At the r2SCAN level, the (21-30) facet of Na2Se2 (P63/mmc) shows a γ_surf of 0.36 J/m².

At the r2SCAN level, B3Mn2 (Cmcm) shows a bulk modulus K of 171 GPa.

According to MPB, on r2SCAN+rVV10 with the gap of HSE06, Mo2S3Se (P3m1) (remark: the shortest wavelength that was tried) has a minimum wavelength for anomalous GVD in a waveguide of 1177 nm.

According to Boltzmann equation in r2SCAN, scheelite SrWO4 (I41/a) has a proportion of κ_L due to wave-like phonon tunnelling at 300 K (Boltzmann equation, r2SCAN) of 8.04 %, an anisotropy factor κ_lat(max)/κ_lat(min) at T = 300 K from the BTE with the r2SCAN meta-GGA of 1.05, a 300 K lattice thermal conductivity (LTC) in the lowest-κ direction from r2SCAN Boltzmann transport calculations of 3.02 W/(m K), a r2SCAN BTE mode-averaged phonon linewidth normalized by frequency at 300 K of 2.24 % and a r2SCAN BTE lattice thermal conductivity at 300 K, averaged over x, y and z of 3.12 W/(m K). When it is measured, the thermal conductivity is 3 W/(m K) (single crystal, 298 K).

At the r2SCAN level, CdTe4Zn3 (P-43m) shows an electron effective mass m* of 0.12 m0.

At the r2SCAN+rVV10 level, In2Se3Zr (P21/m) shows a bulk modulus K of 24 GPa.

At the isotropic Eliashberg theory in r2SCAN level, NbRh7 (Fm-3m) shows an isotropic Migdal–Eliashberg critical temperature of 0.2 K.

At the r2SCAN level, the (241) facet of NSc6Zr2 (C2/c) shows a γ_surf of 1.33 J/m².

At the r2SCAN level, Cu8LiSc3 (R3m) shows a density of 6.27 g cm⁻³, a signed distance to the hull of all other phases (positive above) of 21 meV atom⁻¹, a cohesive energy of 3.93 eV/atom and a total density of states (TDOS) at E_F of 0.69 per eV per atom.

According to DD-RSH-CAM with spin-orbit coupling, Ag2CdS4Si (I-42m) has a computed E_g of 2.65 eV. Experimentally, Ag2CdS4Si (Pmn21) has a band gap of 2.56 eV (powder, diffuse reflectance).

At the HSE06 level, lithiotantite (LiO8Ta3) (temperature: 300) shows a maximum directional lattice thermal conductivity κ_lat at T = 300 K (BTE with HSE06 force constants) of 3.38 W/(m K), a Tr(κ_L)/3 of the isotope-pure crystal at 300 K from the phonon Boltzmann equation with HSE06 of 2.90 W/(m K), a relative contribution of four-phonon processes to the scattering of heat-carrying modes at 300 K, from the Boltzmann transport equation with HSE06 of 5.9 %, a phonon MFP at 50% of cumulative κ_L at 300 K from the HSE06 Boltzmann transport equation of 25.5 nm, a lattice contribution to the a-axis thermal conductivity at 300 K (HSE06 + BTE) of 2.77 W/(m K) and a κ_lat along the b axis at 300 K from the phonon Boltzmann equation in HSE06 of 3.38 W/(m K).

According to r2SCAN0, Ruddlesden-Popper Ba2O4Zr has a computed direct band gap of 5.97 eV, a density of 6.10 g cm⁻³ and a signed distance to the hull of all other phases (positive above) of -10 meV atom⁻¹.

At the AMSET without the carriers' screening of phonons (r2SCAN's bands fitted to HSE06's, with spin-orbit coupling) level, HgZnSeS (R3m) shows a POP share of the total electron scattering rate at 600 K (pure crystal) of 96 %, a thermoelectric power factor (PF) anisotropy ratio, best/worst axis, with electron doping optimised for the best axis (AMSET, T = 600 K) of 1.1, a maximum n-type power factor along the best axis at 600 K (AMSET) of 3.8 μW/(cm K²), an n-type electrical conductivity from AMSET at a carrier density of 10¹⁹ cm⁻³ and T = 600 K of 194 S/cm and a μ_n from AMSET at 600 K and 10¹⁹ electrons/cm³ of 121 cm2/V·s.

At the Boltzmann equation in PET-MAD, on a structure that the potential relaxed and DFT didn't level, CuO3Ta (C2/m) (temperature: 300) shows a mean LTC at 300 K (phonon Boltzmann equation, machine-learned force field) of 2.81 W/(m K), a largest principal value of the lattice thermal conductivity tensor at 300 K (machine learning interatomic potential, phonon BTE) of 4.51 W/(m K), a smallest principal value of the MLIP-based BTE lattice thermal conductivity tensor at 300 K of 1.45 W/(m K), a ratio of κ_L along the most conductive direction to that along the least conductive at 300 K (Boltzmann transport, ML interatomic potential) of 3.12, a MLIP-BTE average κ_lat at 300 K with no isotope scattering of 2.81 W/(m K) and an avg. phonon linewidth/frequency (300 K, BTE, ML potential) of 3.30 %.

At the r2SCAN level, the (121) facet of perovskite HoO3Sc shows a γ_surf of 1.36 J/m².

According to HSE06, Cd4HgS5 (R3m) has a lattice contribution to the a-axis thermal conductivity at 300 K (HSE06 + BTE) of 5.12 W/(m K), a κ_lat along the b axis at 300 K from the phonon Boltzmann equation in HSE06 of 5.12 W/(m K), a c-axis lattice thermal conductivity at 300 K from the Boltzmann transport equation with HSE06 of 2.52 W/(m K), a phonon MFP at 50% of cumulative κ_L at 300 K from the HSE06 Boltzmann transport equation of 39.6 nm, a Tr(κ_L)/3 of the isotope-pure crystal at 300 K from the phonon Boltzmann equation with HSE06 of 4.40 W/(m K) and a HSE06 four-phonon scattering fraction for heat-carrying modes at 300 K of 30.3 %.

According to Boltzmann equation in PBEsol, tetragonal PbTiO3 (P4mm) (temperature: 300) has a directionally averaged lattice thermal conductivity κ_l at 300 K from the phonon BTE with PBEsol force constants of 4.75 W/(m K), a lowest directional κ_L at 300 K from the PBEsol phonon Boltzmann transport equation of 3.24 W/(m K), a max/min anisotropy ratio of κ_lat at 300 K from Boltzmann transport calculations using the PBEsol functional of 1.70, a PBEsol-BTE average phonon linewidth normalized by frequency at 300 K of 3.99 % and a relative contribution of phonon coherences to the lattice thermal conductivity at 300 K (BTE, PBEsol) of 8.82 %. As measured, PbTiO3 (P4mm) has a thermal conductivity of 2 W/(m K) (single crystal).

According to r2SCAN+rVV10, the (101) surface of Tl5Nb2S4Br9 (Immm) has a γ_surf of 0.22 J/m².

At the r2SCAN level, Ba2Nb2O7 (P-1) shows a bulk modulus K of 40 GPa.

According to r2SCAN, V3C (Immm) (remark: the magnetic order is undecided) has a maximum magnetic moment on an individual atom of 0.71 μ_B, a magnetic polarization J of 0.00 T, an absolute DOS spin polarization at E_F of 0.00 % and a ferromagnetic stabilization energy relative to the lowest competing magnetic order of -3.5 meV per magnetic atom.

At the r2SCAN level, As3Ca5 (P63/mcm) shows a maximum zone-center phonon frequency without the nonanalytic correction of 268 cm^-1 and a min. optical phonon freq. of -23 cm^-1.

According to r2SCAN, O5Sc2Si (C2/c) has a high-frequency dielectric constant ε_∞ (r2SCAN) of 3.49.

At the an optimally tuned hybrid (PBE-based) level, HfO2 (P-3m1) shows a tuned amount of Fock exchange in the short range of 27.8 % and a quadratic spread of the Wannier function used to tune the functional of 1.16 Å².

At the derived from AMSET without the carriers' screening of phonons (r2SCAN's bands fitted to HSE06's, with spin-orbit coupling), and from the phonons' Boltzmann equation (r2SCAN+rVV10) level, BeTe2Zn (I-42d) (temperature: 600, bands: hse06, carriers: electrons, doping: 19) shows a dimensionless figure of merit at 600 K, optimised over electron concentration, with the phonon thermal conductivity scaled from 300 K of 0.201.